DFT results

Within EAM (force field), Co3AlCu2 (Amm2, orthorhombic) is found to have a lowest optical phonon at the zone centre (negative if imaginary) of 137.5 cm⁻¹. Within HSE06+D3, InAlCl6 (C2, monoclinic) (+1.5% axial strain in the [100] direction) is found to have a calculated band gap of 5.3 eV. Within DFT-HSE06, Co2Pt2Cu3 (C2/m, monoclinic) ((001)-plane biaxial strain: +0.75%) is found to have a calculated band gap of 0.0 eV. Within DFT-HSE06, α-tin selenide (shear strain of +2.4% between the [100] and [010] directions) is found to have a calculated smallest direct gap of 1.413 eV and a median energy of the optical transitions of 3.445 eV. When unstrained SnSe (Pnma) is measured, the smallest direct gap is 1.3 eV. Within DFT-HSE06, FeSi-type RuGe (remark: doubtful) is found to have a calculated smallest direct gap of 0.671 eV. As measured, RuGe (P213) has a band gap of 0.15 eV (B20 cubic, ceramic, electrical resistivity). V5IrSi2 (P-4m2, tetragonal) was studied in DFT-r2SCAN, where its density of states within about 0.2 eV of the Fermi level equals 0.622 states/eV per atom. Within mBEEF, MoVSi (Pnma, orthorhombic) is found to have a density of states within about 0.4 eV of the Fermi level of 0.635 states/eV per atom. Within DFT-HSE06, Mn3Ir (P6_3/mmc, hexagonal) (under an applied pressure of 2 GPa) is found to have a density of states within about 0.2 eV of the Fermi level of 0.874 states/eV per atom. Within SevenNet-l3i5+D3(BJ) (machine-learned potential), CaSiF6 (calcium hexafluorosilicate) (R-3, rhombohedral) (+2% axial strain in the [0001] direction) (remark: doubtful: this method may have relaxed the cell to another structure than the given one) is found to have a volume of 16 Å³/atom. Within DFT-r2SCAN, Ga7As4Sb3 (R3, rhombohedral) is found to have an elastic constant C13 of 28.40 GPa, an elastic constant C33 of 132.7 GPa, an elastic constant C44 of 36.79 GPa, a Poisson's ratio (Hill average) of 0.231, a Vickers hardness (empirical estimate) of 6.220 GPa and a longitudinal speed of sound in a polycrystal of 4.662 km/s. C12H10Br2CdN2O4 (P-1, triclinic) was studied in MACE-MPA-0+D3(BJ) (machine-learned potential) (remark: doubtful: it relaxed to a cell whose proportions differ from the given one's by over 8%; without LO-TO splitting), where its highest zone-center phonon equals 3153 cm-1. alpha-cristobalite SiO2 (P41212) was studied in GLLB-SC, where its calculated band gap equals 9.8 eV. In the lab, SiO2 (amorphous, fused silica) shows a band gap of 9.0 eV (298 K). Within DFT-r2SCAN, CdSc2SnO6 (R3, rhombohedral) (+0.5% axial strain in the [0001] direction) is found to have a lattice constant a of 5.427 Å, a lattice constant c of 14.63 Å, a density of 5.566 g/cm³, a mean distance to the nearest neighbour of 2.075 Å, a shortest distance from Sc to its first shell of neighbours of 2.057 Å and a longest distance from Sc to its first shell of neighbours of 2.214 Å. Fe2CoPd (Cmmm, orthorhombic) ((001)-plane biaxial strain: +0.5%) was studied in DFT-PBEsol, where its density of states within about 0.2 eV of the Fermi level equals 0.730 states/eV per atom, its spin polarisation near the Fermi level equals -58.13 %, its largest spin moment on one atom equals 2.812 μB, its energy relative to the unstrained cell equals 0.530 meV/atom and its mean in-plane stress, positive in tension equals 1.597 GPa. Within r2SCAN+D3(BJ), C2H6N10O2 (P-1, triclinic) ((001)-plane biaxial strain: +1%) (remark: doubtful) is found to have a hole mass (harmonic mean over directions) of 5.415 m_e. Within PET-OMat-S (machine-learned potential), TaNb5As6 (Amm2) is found to have a bulk modulus of 161 GPa. Mg2Zn3S2Te3 (R3m, rhombohedral) (-1% axial strain in the [1-100] direction) was studied in DFT-HSE06, where its calculated smallest direct gap equals 1.579 eV, its energy relative to the unstrained cell equals 0.563 meV/atom and its uniaxial stress, positive in tension equals -0.601 GPa. Within r2SCAN+D3(BJ), C5BCl2MnO5 (Fdd2, orthorhombic) (under an applied pressure of 1 GPa) is found to have a volume of 15 Å³/atom. In experiments on C5BCl2MnO5 (Fdd2) at ambient pressure, the volume is 17.30 Å³/atom (173 K, diffraction). InCdCrBr6 (P312) was studied in DFT (LDA), where its largest spin moment on one atom equals 2.721 μB, its magnetocrystalline anisotropy (positive for an easy axis) equals -0.003 meV/atom, its magnetocrystalline anisotropy per volume (positive for an easy axis) equals -0.016 MJ/m³ and its orbital moment of the most magnetic element equals 0.018 μB. TiMo2TaSi4 (Pmm2, orthorhombic) was studied in DFT-PBEsol (remark: doubtful), where its density of states within about 0.2 eV of the Fermi level equals 0.436 states/eV per atom. Within DFT-PBEsol, Co2NiAg3 (P3m1, trigonal) ((0001)-plane biaxial strain: +1%) (remark: doubtful) is found to have an energy relative to the unstrained cell of 2.661 meV/atom. Within DFT-PBEsol, Sr2UZnO6 (Fm-3m, cubic) is found to have a formation energy of -2.8 eV/atom. Within DFT-PBEsol, CaIr2Sn7 (I4/mmm) is found to have a volume of 23 Å³/atom. Within rev-vdW-DF2, PbSi4C7 (Amm2) is found to have a formation energy of 1.1 eV/atom.